DFT results

Q: What does DFT-LDA give for KN3 [R-3m]?
A: The average electron effective mass is 1.00 m_0.

Task: estimate the PET-MAD-S 1.6 (machine-learned potential) result for AlGa3In3As7 [No. 160].
Answer: lowest optical-branch frequency at the BZ center (negative for an imaginary mode) 28.49 cm⁻¹, directionally averaged lattice thermal conductivity κ_L at 300 K 15.70 W/(m K), κ_lat ⊥ c at 300 K 17.57 W/(m K), c-axis phonon thermal conductivity κ_ph at T = 300 K 11.97 W/(m K) and κ_l,avg (300 K, no isotope scattering) 15.80 W/(m K)

Q: What does PET-OMAD-S (machine-learned potential) give for GaN (remark: without LO-TO splitting)?
A: The top zone-centre optical mode is 673 cm⁻¹.
In the lab, it shows a highest zone-centre phonon of 692 cm⁻¹ (300 K, inelastic x-ray scattering).

Q: What does r²SCAN give for Zn3Ca2S4Te [No. 160]?
A: The harmonic mean of the directional hole effective masses is 0.669 m_0.

Q: What does SevenNet-0 (machine-learned potential) give for LiAs3O8 [No. 12]?
A: The lowest optical-branch frequency at the BZ center (negative for an imaginary mode) is -137.5 cm⁻¹.

Task: estimate the GGA-PBEsol result for ordered Mg0.25Zn0.75ZrRh [No. 107] ([001] axis strained by -2.4%, remaining dimensions unchanged).
Answer: lowest optical-branch frequency at the BZ center (negative for an imaginary mode) 53.91 cm⁻¹

Q: What does GGA-PBEsol give for LaNi2 [Fd-3m] (on the lattice of LaRh2)?
A: The net magnetic moment μ is 0.00 μ_B/atom.

Q: What does GGA-PBEsol give for AlK3P2 [No. 72]?
A: The calculated E_g is 0.91 eV.

Q: What does MS1 give for AgLaYAl [F-43m] (on the lattice of MgLaYAl)?
A: The near-Fermi-level density of states (DOS, window half-width ≈ 0.2 eV) is 0.837 states/eV per atom and the mean carrier speed at the Fermi energy is 2.588 10⁵ m/s.

Q: What does DFT-LDA give for MgAg2SiS3Se [No. 8]?
A: The average electron effective mass is 0.19 m_0.

Task: estimate the MACE-MPA-0 (machine-learned potential) result for Zr3Si4C7 [R3m] (remark: without LO-TO splitting).
Answer: top zone-centre optical mode 765 cm⁻¹

Q: What does r2SCAN+rVV10 give for CrRbF6 [No. 148]?
A: The formation energy from the elements is -2.74 eV/atom.

Task: estimate the GGA-PBEsol result for BaCu2InS4 [I-42m] (remark: doubtful).
Answer: phonon resistivity ρ_ph perpendicular to c at T = 300 K 116.9 μΩ cm, c-axis resistivity due to electron-phonon scattering at 300 K 647.9 μΩ cm, e-ph coupling constant 0.727 and electronic mean free path ℓ at 300 K 2.411 nm

Q: What does vdW-DF3-opt1 give for PbTaO3 [Pm-3m]?
A: The near-Fermi-level density of states (DOS, window half-width ≈ 0.2 eV) is 0.429 states/eV per atom.

Q: What does PET-OMAD-S (machine-learned potential) give for In2Al4P5Bi [No. 156]?
A: The bulk modulus K is 68 GPa.

Task: estimate the r²SCAN result for TaCa3N3 [No. 63].
Answer: calculated E_g 1.00 eV